[DFT-r2SCAN] PdCrO2 delafossite: E_f = -1.69 eV/atom
[DFT-r2SCAN] BiScTeO6 (space group P-31c, #163): E_f = -1.96 eV/atom
[r2SCAN+D4] Bi2Te3 (space group C2/m, #12): E_f = -0.24 eV/atom [lab value: Bi2Te3 (trigonal, R-3m): formation enthalpy = -79 kJ/mol]
[r2SCAN+rVV10] Tl2Zr8Te9 (space group R3m, #160): E_f = -0.94 eV/atom
[r2SCAN+rVV10] hcp In: E_f = 0.01 eV/atom
[DFT-r2SCAN] Hg2Ti4N3 (space group P-3m1, #164): E_f = -1.34 eV/atom
[DFT-r2SCAN] SrPt5Si (space group P4/mmm, #123): E_f = -0.57 eV/atom
[DFT-r2SCAN] Hf3As3Te (space group I-43m, #217): E_f = -1.04 eV/atom
[r2SCAN+rVV10] KVO3 (space group P4mm, #99): E_f = -2.50 eV/atom [lab value: KVO3 (orthorhombic, Pbcm): formation enthalpy = -1170 kJ/mol]
[DFT-r2SCAN] Rh2Al5 (space group Ibam, #72): E_f = -0.69 eV/atom
[r2SCAN+U] ScTi2O5 (space group Cc): E_f = -3.45 eV/atom
[DFT-r2SCAN] GaIr2O6 (space group P4_2/mnm, #136), without spin polarization: E_f = -1.23 eV/atom
[DFT-r2SCAN] SnTaO3 (space group Fd-3m, #227): E_f = -2.31 eV/atom
[r2SCAN+rVV10] La3GaTe2 (space group Fddd, #70): E_f = -1.45 eV/atom
[r2SCAN+rVV10] InHf3S6 (space group R-3m, #166): E_f = -1.60 eV/atom
[r2SCAN+U] Cr8PaSn8As7O48 (space group Cmm2, #35): E_f = -1.95 eV/atom
[DFT-r2SCAN] Mo9Al24H (space group Cm, #8), without spin polarization: E_f = -0.35 eV/atom
[DFT-HSE06] AgCuScInO4 (space group P3m1, #156), without spin polarization: E_f = -1.80 eV/atom
[DFT-r2SCAN] Cu2Ta4O11 (space group C2/c, #15): E_f = -2.60 eV/atom
[r2SCAN+rVV10] L12 Cu3Ag (space group Pm-3m): E_f = 0.10 eV/atom
[r2SCAN+rVV10] B3ON2F (space group P2_1/c, #14): E_f = -1.98 eV/atom
[DFT-r2SCAN] WReSi4 (space group Cmmm, #65): E_f = -0.26 eV/atom
[r2SCAN+rVV10] AgGa5S8 (space group P-42m): E_f = -0.75 eV/atom
[DFT-r2SCAN] GeO2 (space group Pnma, #62): E_f = -1.74 eV/atom [lab value: GeO2 (phase not stated): formation enthalpy = -580 kJ/mol (298 K)]
[DFT-r2SCAN] Pb(CO3)2 (space group R-3, #148): E_f = -1.19 eV/atom
[DFT-r2SCAN] La3NiGeS7 (space group P1): E_f = -1.76 eV/atom
[r2SCAN+rVV10] Hg4Zn3BeSe8 (space group P-4): E_f = -0.53 eV/atom
[DFT-r2SCAN] PbWO4 (space group P213): E_f = -2.05 eV/atom [lab value: PbWO4 (I41/a): formation enthalpy = -1121 kJ/mol, or -1.937 eV/atom (298 K, Kubaschewski's thermochemical tables)]
[DFT-r2SCAN] Ba3AlO5 (space group I4/mcm, #140): E_f = -2.84 eV/atom
[DFT-r2SCAN] NaSb3O8 (space group P2_1/c, #14): E_f = -1.60 eV/atom
[DFT-r2SCAN] NaSrTeF (space group P4/nmm, #129): E_f = -2.46 eV/atom
[DFT-r2SCAN] CsPdSe (space group C2/m, #12): E_f = -0.85 eV/atom